Calculated properties

Task: estimate the DFT (PBEsol) result for AgMg2GaSe4 (silver magnesium gallium selenide) in Pmn21, #31 ((010) in-plane biaxial strain of +3.6%).
Answer: volume 26.1 Å³/atom

Task: estimate the RPBE result for SiGe in I-4m2.
Answer: volume 22.6 Å³/atom

Task: estimate the PET-OMat-S (machine-learned potential) result for TaWN2 (tantalum tungsten nitride) in P-6, #174.
Answer: volume 11.2 Å³/atom

Q: What does DFT (PBEsol) give for SnGe6SeTe6 in Cm, #8?
A: The hole mass (harmonic mean over directions) is 0.279 m_e.

Q: What does PBE+D3(BJ) give for In2GaAlO6 in P-6m2?
A: The volume is 11.5 Å³/atom.

Q: What does GLLB-SC give for a 2D sheet of PbO (lead oxide)?
A: The mean electron effective mass is 0.37 m_e.

Q: What does SevenNet-0 (machine-learned potential) give for Lu2GeSiO7 in Pm, #6?
A: The lowest optical phonon at the zone centre (negative if imaginary) is 75.49 cm⁻¹.

Task: estimate the SCAN result for fcc Ti.
Answer: volume 17.3 Å³/atom
Experimentally, Ti (P63/mmc) has a volume of 17.66 Å³/atom (diffraction).

Task: estimate the DFT (PBEsol) result for Ga2Al2NAs3 in P-4m2, #115.
Answer: density 4.780 g/cm³, mean distance to the nearest neighbour 2.269 Å, lattice constant a 3.813 Å, lattice constant c 10.33 Å and mean distance from the N site to its 4 nearest neighbours 2.047 Å

Q: What does r2SCAN meta-GGA give for the Hf-Nb-W-Mo compound HfNbW2Mo2 in Imm2, #44?
A: The density is 13.01 g/cm³, the mean distance to the nearest neighbour is 2.800 Å, the lattice constant a is 5.285 Å, the lattice constant b is 5.340 Å, the lattice constant c is 7.516 Å and the mean distance from the Nb site to its 16 nearest neighbours is 3.150 Å.

Task: estimate the PBE+D3(BJ) result for MoReS2Te2 in P3m1 (-4.5% biaxial strain in the (0001) plane, other dimensions held) (remark: doubtful).
Answer: energy relative to the unstrained cell 55.27 meV/atom

Task: estimate the DFT (PBE) result for ordered Mg0.2Cd0.4Zn0.4O in C2/m, #12 (-1.5% [100] uniaxial strain).
Answer: hole mass (harmonic mean over directions) 1.299 m_e, energy relative to the unstrained cell 1.250 meV/atom and uniaxial stress, positive in tension -2.206 GPa

Task: estimate the DFT (PBE) result for InGaAlAs3 (indium gallium aluminum arsenide) in P3m1, #156 (remark: without LO-TO splitting).
Answer: highest zone-center phonon frequency 347 cm-1

Q: What does DFT (PBEsol) give for SrCaPb2Se6 in I-42m?
A: The density is 5.584 g/cm³, the mean distance to the nearest neighbour is 2.753 Å, the lattice constant a is 7.208 Å, the lattice constant c is 11.63 Å and the mean distance from the Se site to its 2 nearest neighbours is 2.734 Å.

Q: What does PET-MAD-S 1.6 (machine-learned potential) give for TiSiC2 in P63mc, #186?
A: The volume is 11.7 Å³/atom.

Task: estimate the DFT (PBE) result for CuZn3O4 (copper zinc oxide) in P3m1, #156 (lattice parameters set to CdZn3O4 values).
Answer: net magnetic moment 0.07 μB/atom

Q: What does DFT (PBE) give for cubic Cu2S?
A: The volume is 14.6 Å³/atom.
When Cu2S (P43212) is measured, the volume is 15.02 Å³/atom (diffraction).

Task: estimate the revPBE result for ScZn3C2 in P6/mmm (on the lattice of LaZn3C2) (remark: doubtful).
Answer: density of states within about 0.2 eV of the Fermi level 0.436 states/eV per atom

Task: estimate the DFT (PBEsol) result for hcp Mg in P63/mmc, #194.
Answer: density of states within about 0.2 eV of the Fermi level 0.425 states/eV per atom, mean Fermi velocity 9.393 10⁵ m/s, Drude plasma energy (mean over directions) 7.682 eV, Drude plasma energy (in the basal plane) 7.539 eV, Drude plasma energy (along c) 7.960 eV and resistivity times mean free path, ρλ (mean over directions) 9.473 10⁻¹⁶ Ω m²

Task: estimate the MACE-MPA-0 (machine-learned potential) result for Ba3ZrPb2O9 in P4/mmm.
Answer: elastic constant C44 53.84 GPa, Poisson's ratio (Hill average) 0.270, longitudinal speed of sound in a polycrystal 5.169 km/s, transverse speed of sound in a polycrystal 2.903 km/s and elastic Debye temperature 380.8 K

Q: What does PBE+D3(BJ) give for GaVS2Se2 in Pm, #6 (strained +3.6% in shear between [001] and [010])?
A: The calculated band gap is 0.00 eV.

Q: What does DFT (PBEsol) give for B1 KF (+1% [111] uniaxial strain)?
A: The static dielectric constant is 6.1.
As measured, unstrained KF (Fm-3m) has a static permittivity of 5.46.

Task: estimate the MACE-MPA-0+D3(BJ) (machine-learned potential) result for ordered SrHf0.5Zr0.5O3 in Amm2, #38.
Answer: formation energy -3.52 eV/atom

Q: What does DFT (PBE) give for ordered GeCd0.5Zn0.5O2 in Pm, #6?
A: The mean distance from the Ge site to its 4 nearest neighbours is 2.136 Å.

Q: What does vdW-DF2 give for CdHgCl2Br2 in P21/m (+1.6% uniaxial strain along [010])?
A: The hole mass (harmonic mean over directions) is 1.202 m_e.

Task: estimate the MS2 result for wurtzite CuI in P63mc, #186 (uniaxial [0001] strain of +3%, laterally clamped).
Answer: energy relative to the unstrained cell 5.748 meV/atom and uniaxial stress, positive in tension 2.285 GPa

Task: estimate the GFN1-xTB (tight binding) result for TiMoS4 (titanium molybdenum sulfide) in P-6m2, #187 (remark: doubtful: it relaxed to a cell whose proportions differ from the given one's by over 8%).
Answer: calculated band gap 0.13 eV

Q: What does HSE06@PBE give for Pb2BiTaO6 (lead bismuth tantalum oxide) in Pmm2, #25?
A: The calculated band gap is 2.33 eV.

Task: estimate the DFT (PBE) result for ordered Ta0.5Nb0.5Ru in P4/mmm, #123.
Answer: elastic constant C33 330.4 GPa, elastic constant C44 73.64 GPa, Poisson's ratio (Hill average) 0.343, longitudinal speed of sound in a polycrystal 5.299 km/s, transverse speed of sound in a polycrystal 2.591 km/s and elastic Debye temperature 343.3 K

Task: estimate the HSE06@PBE result for Ta2O5 (tantalum oxide) in Pmm2, #25.
Answer: calculated smallest direct gap 4.542 eV
When Ta2O5 (Amm2) is measured, the band gap is 4.0 eV (powder, diffuse reflectance).

Q: What does MACE-MPA-0 (machine-learned potential) give for ordered Mg0.2Zn0.8S0.8Se0.2 in R3m, #160?
A: The volume is 21.5 Å³/atom.

Task: estimate the mBJ result for ordered Ta0.75Nb0.25NO in Cm, #8 ((001) in-plane biaxial strain of +1%).
Answer: mean electron effective mass 1.51 m_e